Crystal  Space group  Case  Method  Result  measured
trigonal Se  P3121  +0.8% biaxial strain in the (11-20) plane  rev-vdW-DF2  atomic volume 25.8 A^3/atom  unstrained Se (P3121): volume = 26.10 Å³/atom (diffraction)
CaMgLi  I4mm  -  PET-OMat-S (machine-learned potential)  softest optical mode frequency at q = 0 (negative if unstable) 148.0 cm⁻¹  -
Nb10CrRe  I4/mmm  -  r2SCAN+rVV10  N(E) within ~0.4 eV of EF 1.054 states/eV per atom  -
trigonal CaLuNi2As2  P-3m1, No. 164  -  PBEsol  second-order elastic constant C33 112.4 GPa; second-order elastic constant C44 44.92 GPa; orientationally averaged unscreened plasma frequency 3.602 eV; ab-plane unscreened plasma frequency 4.368 eV; free-carrier plasma energy in the c direction 0.883 eV; bulk resistivity × MFP, directional mean 20.93 10⁻¹⁶ Ω m²  -